First-principles data

According to DFT (PBE), body-centered cubic Nb (at 5 GPa) has a volume per atom of 18 Å^3/atom. As measured, Nb (Im-3m) at ambient pressure has a volume of 18.56 Å³/atom (diffraction).
At the DFT (r2SCAN) level, BiCl3 in #176 shows a crystallographic density D_x of 4.961 g/cc, an average distance from each atom to its closest neighbor of 2.818 Å, a lattice parameter a of 7.826 Å, a lattice parameter c of 3.980 Å and an avg. NN distance at the Bi site (9 neighbors) of 2.935 Å. In experiments on BiCl3 (Pna21), the density is 4.75 g/cm³ (given as specific gravity).
According to DFT (PBE), a two-dimensional structure of CuClBr has a density of states N(E) averaged over approximately E_F ± 0.2 eV of 1.144 states/eV per atom, a spin polarization ratio near the Fermi energy of -75.25 % and a highest spin magnetic moment among all atomic sites of 0.457 μB.
According to rev-vdW-DF2, ordered WS0.5Se0.5Te in #156 (+1.5% biaxial strain in the (0001) plane) has an average electron effective mass of 0.59 m_0.
At the DFT (LDA) level, Pb2HgI6 in #156 shows a harmonic average of the effective mass of holes over crystal directions of 0.946 m_0.
At the DFT (PBEsol) level, Mg3ReH7 in P63/mmc shows a volume per atom of 10 Å^3/atom.
According to DFT (LDA), CoNiGeSi in #26 has a volume per atom of 12 Å^3/atom.
At the DFT (PBE) level, PtAg in P4/mmm shows a volume per atom of 17 Å^3/atom.
At the DFT (PBE) level, Bi3V3N8 in #6 (+2.4% uniaxial strain along [100]) shows a volume per atom of 18 Å^3/atom.
At the DFT (LDA) level, KAg2PS4 in #121 shows an average electron effective mass of 0.22 m_0.
At the DFT (PBEsol) level, bcc Fe shows a lattice parameter a of 2.793 Å, a crystallographic density D_x of 8.514 g/cc and an average distance from each atom to its closest neighbor of 2.419 Å. Measurements on it find a = 2.867 Å (bcc, 298 K, X-ray diffraction) and a density of 7.8 g/cm³ (bcc).
At the Stillinger-Weber (force field) level, Zn2SeTe in P3m1 (remark: without LO-TO splitting) shows a highest optical phonon frequency at Γ of 314 1/cm.
At the DFT (PBE) level, Mn2Fe2PdNi3 in Pmmm (-1.5% uniaxial strain along [010]) shows a volume per atom of 12 Å^3/atom.
At the DFT (PBE) level, cubic SrSnO3 in #221 shows a volume per atom of 14 Å^3/atom. In the lab, SrSnO3 (Pnma) shows a volume of 13.07 Å³/atom (diffraction).
At the DFT (PBEsol) level, CuIn4AuSn4 in #5 (+1.5% biaxial strain in the (001) plane) shows a lattice parameter a of 6.559 Å, a b-axis length of 11.83 Å, a lattice parameter c of 6.196 Å, a crystallographic density D_x of 8.252 g/cc, an average distance from each atom to its closest neighbor of 2.763 Å and a shortest Au–neighbor distance in the first coordination shell of 2.813 Å.
According to DFT (r2SCAN), ScFe6Sn6 in #191 has a magnetic moment per atom of 1.1 μB/atom.
According to DFT (r2SCAN), a sheet of BiSbSe2Te (-1% biaxial strain in its plane) has a ΔE vs. the undeformed cell of 1.678 meV per atom and an average in-plane stress σ_2D (+ tensile, − compressive) of -0.902 N/m.
At the SCAN level, B2NAs in #160 shows a computed E_g of 0.0 eV.
According to DFT (PBE), ordered Ge0.8Sn0.2 in #12 has a volume per atom of 26 Å^3/atom.
At the rev-vdW-DF2 level, CdGeO2 in P4mm (at 1 GPa) (remark: doubtful: it relaxed to a cell whose proportions differ from the given one's by over 8%) shows a harmonic average of the effective mass of holes over crystal directions of 1.107 m_0.
According to r2SCAN+D3(BJ), CuI in #156 (+2% biaxial strain in the (0001) plane, other dimensions held) has an average distance from each atom to its closest neighbor of 2.581 Å, a shortest I–neighbor distance in the first coordination shell of 2.576 Å and a longest I bond length in the first coordination shell of 2.686 Å.
At the HSE06@PBE level, Ga5InN6 in #156 (+0.5% biaxial strain in the (0001) plane) shows a computed lowest direct band-gap energy E_dir of 1.950 eV.
According to SCAN, Zr3Mo2N5 in R-3m (-1.5% biaxial strain in the (0001) plane) has a density of states N(E) averaged over approximately E_F ± 0.2 eV of 0.440 states/eV per atom, a ΔE vs. the undeformed cell of 6.235 meV per atom and a mean biaxial stress (tension positive) of -6.114 GPa.
According to DFT (LDA), Ba2TiNbO6 in P4/mmm (-2% biaxial strain in the (001) plane) has a density of states N(E) averaged over approximately E_F ± 0.2 eV of 0.199 states/eV per atom, a ΔE vs. the undeformed cell of 14.30 meV per atom and a mean biaxial stress (tension positive) of -9.385 GPa.